Task: estimate the SevenNet-0 (machine-learned potential) result for a neutral Sb-on-Te antisite (next to 1 Bi and 2 Sb) in a sheet of BiSbSTe2 (20-atom cell, from the pure elements).
Answer: E_f 0.83 eV

Task: estimate the GGA-PBEsol result for a nickel monoboride(001) slab (space group Cmcm, no. 63) (7.4 Å film).
Answer: computed energy gap 0.00 eV
In experiments on bulk NiB (Cmcm), the band gap is 0 eV (metallic, no gap).

Q: What does GGA-PBE give for a GeSiCSn(11-20) slab (space group R3m, no. 160) (7.5 Å film)?
A: The EA is 4.29 eV.

Task: estimate the HSE06@PBE result for Li2GeO3 (space group Cmc21).
Answer: computed smallest valence-to-conduction band gap at the same k-point 5.599 eV
In the lab, it shows an optical gap of 6.0 eV.